Calculated properties

compound & space group & case & theory & remark & atomic volume [Å³ per atom] & measured \\
\hline
PbCd2SeTe2 & Imm2 & - & GGA-PBEsol & - & 36 & - \\
La₄Zr₃O₁₂ & R-3 & +1.6% (10-10) biaxial strain & GGA-PBE & - & 14 & - \\
Zn₅S₃Se₂ & R3m & - & GGA-PBEsol & - & 20 & - \\
ZrTaNb₄N₆ & C2/m & - & r²SCAN & - & 11 & - \\
MgCr₄O₈ & F-43m & -1% (001) biaxial strain & PET-OMat-S (machine-learned potential) & - & 11 & - \\
BaO₆BrCl & Cc & +0.8% (010) biaxial strain & GGA-PBEsol & - & 18 & - \\
TiSi₃O₈ & P-4m2 & +2% strain applied along the [001] axis & rigid-ion Morse (force field) & - & 19 & - \\
ScInN₂ & R-3m & - & PW91 & - & 12 & - \\
LaScHf2O7 & C2 & - & GGA-PBEsol & - & 15 & - \\
Al₄Se₃S & P3m1 & +1.6% (0001) biaxial strain & PBE+D3(BJ) & - & 24 & - \\
AgCu & P4/mmm & -3% strain applied along the [001] axis & GGA-PBEsol & - & 14 & - \\
ilmenite-type ZnSiO₃ & R-3 & - & GGA-PBEsol & - & 9 & ZnSiO3 (C2/c): volume 11.05 Å³/atom (diffraction) \\
Mo₂Pt₄NiSi₅ & Pm & +1% strain applied along the [001] axis & PET-OMat-S (machine-learned potential) & - & 15 & - \\
SnGe & Imm2 & -0.5% (001) biaxial strain & PET-OMAD-S (machine-learned potential) & - & 28 & - \\
LiAuSb & P42/mmc & - & r²SCAN & - & 22 & - \\
YB₆ & Pm-3m & - & DFT-LDA & - & 9 & - \\
Cs₂SnPbCl₆ & P4/mmm & +2% (001) biaxial strain & GGA-PBE & - & 37 & - \\
SnSi₃O₈ & Immm & -1% (001) biaxial strain & GGA-PBE & - & 9 & - \\
TaRu2Al & P4/mmm & - & r²SCAN & - & 15 & - \\
TiSiTaC₃ & C222₁ & - & PET-OMAD-S (machine-learned potential) & - & 12 & - \\
TiSi & Cmmm & -1% (001) biaxial strain & GGA-PBE & - & 14 & - \\
Ca₃S₂Se & P-6m2 & - & GGA-PBEsol & - & 24 & - \\
α-WO₃ & P4/ncc & - & r²SCAN & - & 14 & volume 13.74 Å³/atom (diffraction) \\
B₄As₃Sb & Cm & -1% (001) biaxial strain & GGA-PBEsol & - & 14 & - \\
CdHgSeTe & R3m & - & GGA-PBE & - & 33 & - \\
Sn₂GeSi & I2₁2₁2₁ & - & revPBE & - & 30 & - \\
V₂TaTiC₄ & P2/c & +0.75% (100) biaxial strain & GGA-PBE & - & 10 & - \\
MnZn₄ & Im-3m & - & r²SCAN & not the ground state & 19 & - \\
L21 MnPd₂Sb & - & - & GGA-PBE & - & 17 & volume 16.48 Å³/atom (diffraction) \\
MnCuZnAl & P4mm & - & GGA-PBE & - & 13 & - \\
orthorhombic perovskite BaTiO₃ & - & -1.5% strain applied along the [001] axis & DFT-LDA & - & 12 & unstrained BaTiO3 (Amm2): volume 12.85 Å³/atom (diffraction) \\
In₃GaAs₄ & R3m & +2.4% strain applied along the [0001] axis & rev-vdW-DF2 & - & 29 & - \\